According to r2SCAN meta-GGA, ZrY4Si3 (space group I4/mcm) has an average volume per atom of 24 Å³/atom.
As measured, GaAs (F-43m) has a volume of 22.59 Å³/atom (diffraction). According to r2SCAN meta-GGA, gallium arsenide (space group Pnnm) has an average volume per atom of 23 Å³/atom.
At the r2SCAN meta-GGA level, SmBa2TlO5 (space group Pnma) shows an average volume per atom of 19 Å³/atom.
At the r2SCAN meta-GGA level, Ag2Y7NaSi6As4 (space group R3m) shows an average volume per atom of 22 Å³/atom.
According to r²SCANh, Bi4Ge5RuO18 (space group P1) has an average volume per atom of 15 Å³/atom.
At the r²SCAN+rVV10 level, Ir4YCsGe4 (space group P4/mmm) shows an average volume per atom of 21 Å³/atom.
At the r²SCAN+U level, WNbGaO6 (space group Cc) shows an average volume per atom of 16 Å³/atom.
According to r2SCAN meta-GGA, Ga3Tc2Si (space group P4mm) has an average volume per atom of 14 Å³/atom.
Measurements on PbMoO4 (I41/a) find a volume of 14.90 Å³/atom (diffraction). At the r2SCAN meta-GGA level, PbMoO4 (space group I41/amd) shows an average volume per atom of 17 Å³/atom.
At the r²SCANh level, Li11AuZr4Nb4Te8O48 (space group P1) shows an average volume per atom of 11 Å³/atom.
When MoO3 (Pnma) is measured, the volume is 12.68 Å³/atom (293 K, diffraction). According to HSE06 hybrid DFT, molybdenum trioxide (space group I23) has an average volume per atom of 14 Å³/atom.
At the r2SCAN meta-GGA level, Y2Lu8LiNa4CsO18 (space group C2/m) shows an average volume per atom of 15 Å³/atom.
In experiments on CaGeO3 (Pnma), the volume is 10.32 Å³/atom (diffraction). At the r2SCAN meta-GGA level, calcium metagermanate (space group R-3) shows an average volume per atom of 12 Å³/atom.
According to r2SCAN meta-GGA, ZrHfN2 (space group R-3m) (non-spin-polarized) has an average volume per atom of 12 Å³/atom.
At the r²SCAN+rVV10 level, Zn2BaO3 (space group Cmc21) shows an average volume per atom of 15 Å³/atom.
At the HSEsol level, In18GeSb6S35 (space group Pm) shows an average volume per atom of 23 Å³/atom.
According to r2SCAN meta-GGA, HfTiTc2 (space group Fm-3m) has an average volume per atom of 16 Å³/atom.
At the r²SCAN+rVV10 level, ZrHf3CsN5 (space group P63mc) shows an average volume per atom of 14 Å³/atom.
According to r²SCAN+rVV10, W4Ba5O15 (space group P-3m1) has an average volume per atom of 14 Å³/atom.
When AlCu (C2/m) is measured, the volume is 14.03 Å³/atom (diffraction). At the r2SCAN meta-GGA level, η2-AlCu shows an average volume per atom of 14 Å³/atom.
At the r2SCAN meta-GGA level, PaB2C (space group I41/amd) shows an average volume per atom of 11 Å³/atom.
According to HSEsol, Pt35SnS36 (space group Pmm2) has an average volume per atom of 18 Å³/atom.
At the r²SCAN+rVV10 level, Hf5Sc9CsS24 (space group P2/m) shows an average volume per atom of 26 Å³/atom.
At the r²SCAN+D4 level, Hf4Te23 (space group C2/m) shows an average volume per atom of 35 Å³/atom.
According to r²SCAN+rVV10, Cs2Te2 (space group Pbam) has an average volume per atom of 44 Å³/atom.
At the r2SCAN meta-GGA level, SrCe2O4 (space group Cc) shows an average volume per atom of 15 Å³/atom.
At the r2SCAN meta-GGA level, SnPtK (space group Pnma) shows an average volume per atom of 24 Å³/atom.
According to r²SCAN+rVV10, In2Se2S (space group R-3m) has an average volume per atom of 24 Å³/atom.
At the r2SCAN meta-GGA level, Zr3C2Sb (space group P63/mmc) shows an average volume per atom of 16 Å³/atom.
According to r2SCAN meta-GGA, VTa2Ba3O9 (space group P-3m1) has an average volume per atom of 14 Å³/atom.
At the r²SCAN+rVV10 level, Rh9Ca2Li3As7 (space group P-6) shows an average volume per atom of 16 Å³/atom.
Measurements on CuAs2O4 (P42/mbc) find a volume of 14.69 Å³/atom (diffraction). According to r2SCAN meta-GGA, CuAs2O4 (space group P42/mbc) has an average volume per atom of 15 Å³/atom.